Simulation summary

| formula | space group | system | theory | remark | result | measured |
|---|---|---|---|---|---|---|
| VTaO₅ | Pmc2₁ | - | LDA+U | - | average volume per atom 11.5 A^3/atom | VTaO5 (Pnma): volume 16.19 Å³/atom (diffraction) |
| BiSbSe₃ | - | freestanding sheet | rSCAN | doubtful | conduction band minimum below the vacuum level 5.14 eV | - |